Simulation summary

Crystal	Symmetry	Case	measured	Theory	Remark	max. atomic spin moment m$_s$ [Bohr magnetons]
WMoS$_3$Se	No. 156	point defect Sb$_{\mathrm{Mo}}$, 1 in 4	-	HSEsol	-	0.253
intermetallic Hf$_2$IrAgSn$_2$	No. 160	neutral point defect Hf$_{\mathrm{i}}$, 24-atom cell	-	SCAN	-	0.704
MnBi$_2$Te$_4$ (manganese bismuth telluride)	No. 166	-	ordered moment = 4.04 μB (for Mn, 10 K, neutron powder diffraction)	AM05	not the ground state	4.147
MnCoF$_4$ (manganese cobalt fluoride)	-	thin (100)-oriented layer, about 10 Å thick ({110} on the underlying tetragonal axes), with Br for the outermost F	-	PBE+U	-	4.590